A (001) slab of CoCu (P2/m) (t$_{film}$ = 6.1 Å) was studied in MEAM (force field), where its surface energy equals 1.4 J/m2.
Within DFT (PBE), a (11-20) slab of delafossite CuO$_{2}$Y (R-3m) (t$_{film}$ = 7.0 Å) is found to have an ionization energy of 4.1 eV.
Within DFT (PBE), a (110) slab of Ca$_{2}$F$_{6}$Sr (Immm) (t$_{film}$ = 13.0 Å) is found to have a mean distance to the nearest neighbour of 2.395 Å, a distance between the film's outermost nuclei of 11.36 Å and a shortest distance between two atoms of 2.359 Å.
The (11-20) surface of Hf2PtNiGe2 (R3m) (6.3 Å film) was studied in DFT (PBE), where its work function equals 4.2 eV.
A sheet of ZrSnS4 (P2/m) (3 layers) was studied in PBE+D3(BJ), where its ionization energy equals 6.5 eV.
Within r2SCAN+rVV10, WReS2Te2 (Pm) is found to have a density of states within about 0.4 eV of the Fermi level of 0.379 states/eV per atom, a spin polarisation near the Fermi level of 10.33 % and a largest spin moment on one atom of 0.502 μB.
An As substitutional on Ge (site 1 of 3) in Ge$_{3}$Si (P-6m2) (substituted fraction x = 1/24) was studied in DFT-LDA, where its substitution energy equals 0.4 eV.
Within DFT (PBE), θ-CuGa$_{2}$ (P4/mmm) is found to have a density of states within about 0.4 eV of the Fermi level of 0.250 states/eV per atom.
Within r2SCAN meta-GGA, N$_{2}$OSi$_{2}$ (Cmc2$_{1}$) is found to have a shear modulus (Hill average) of 101.9 GPa and a Young's modulus (Hill average) of 244.5 GPa. In experiments on it, the shear modulus is 92 GPa (ceramic, hot-pressed) and the Young's modulus is 216.5 GPa (polycrystal, 100% dense, ultrasonic pulse-echo overlap and resonance).
A (0001) slab of low quartz (O$_{2}$Si) (t$_{film}$ = 7.4 Å) was studied in DFT (PBE), where its electron affinity equals 4.9 eV. In the lab, O2Si (phase not stated) shows an electron affinity of 0.9 eV.
Mg5AlZn2 (Amm2) was studied in DFT (PBEsol), where its density of states within about 0.4 eV of the Fermi level equals 0.366 states/eV per atom.
Mn2Fe2Pt5Ni7 (P2) was studied in DFT (PBEsol), where its density of states within about 0.4 eV of the Fermi level equals 0.892 states/eV per atom, its spin polarisation near the Fermi level equals -15.71 %, its largest spin moment on one atom equals 3.293 μB and its energy of mixing from Fe4Pt5Ni7 and Mn4Pt5Ni7 in the Cmm2 structure equals -4.654 meV/atom.
A (100) slab of CGeSn$_{2}$ (Pmn2$_{1}$) (t$_{film}$ = 7.8 Å) was studied in CHGNet 0.3.0 (machine-learned potential), where its surface energy equals 0.5 J/m2.
O$_{4}$SiTi (Cmmm) was studied in r2SCANh, where its theoretical widest gap near the Fermi level equals 2.406 eV and its theoretical gap between filled and empty levels equals 2.406 eV.
A (111) slab of Cl$_{6}$Cs$_{2}$Ir (Fm-3m) (t$_{film}$ = 11.7 Å) was studied in DFT (PBEsol), where its mean distance to the nearest neighbour equals 2.595 Å, its distance between the film's outermost nuclei equals 8.591 Å and its shortest distance between two atoms equals 2.320 Å.
Cl$_{9}$Cs$_{3}$Pb$_{2}$Sr (P-3m1) was studied in DFT (PBEsol) (remark: doubtful: the cell and its end members may not have kept one structure), where its energy of mixing from CsPbCl3 and CsSrCl3 in the Pm-3m structure equals 5.798 meV/atom.
A (11-20) thin film of AsPTa$_{2}$ (thickness ≈ 10 Å) was studied in r2SCAN+SOC, where its density of states within about 0.2 eV of the Fermi level equals 0.461 states/eV per atom.
Ru$_{2}$SiZn (P4/mmm) was studied in WC, where its density of states within about 0.2 eV of the Fermi level equals 0.882 states/eV per atom and its mean Fermi velocity equals 3.890 10⁵ m/s.
Within DFT (PBE), a Pb substitutional on Al (site 2 of 2) in defect chalcopyrite Al$_{2}$CdTe$_{4}$ (substituted fraction x = 1/10) is found to have a lattice constant a of 6.337 Å, a lattice constant c of 12.06 Å, a mean distance from the doped site to its 4 nearest neighbours of 3.035 Å and a change in volume per atom of 2.551 %.
Within MACE-MPA-0 (machine-learned potential), neutral Ge on the Si site (site 3 of 4) in Ge$_{3}$Si$_{2}$Sn (Cm) (36-atom cell, μ$_{i}$ = μ$_{i}$(pure element)) is found to have a defect formation energy of -0.1 eV.
Within r2SCAN meta-GGA, a (110) slab of zinc-blende CdTe (F-43m) (t$_{film}$ = 9.1 Å) is found to have an electron affinity of 3.7 eV. Measurements on CdTe (F-43m) find an electron affinity of 4.28 eV (p-type).
A (110) slab of zinc-blende FeN (t$_{film}$ = 16.2 Å) was studied in r2SCAN meta-GGA (remark: doubtful), where its work function equals 4.9 eV.
A freestanding sheet of Bi$_{2}$Sb$_{2}$Se$_{3}$Te$_{3}$ (C2/m) (1 layer thick) was studied in r2SCAN+D4, where its ionization energy equals 5.4 eV.
2H-Te$_{2}$W was studied in r2SCAN+rVV10, where its theoretical smallest direct gap equals 0.992 eV.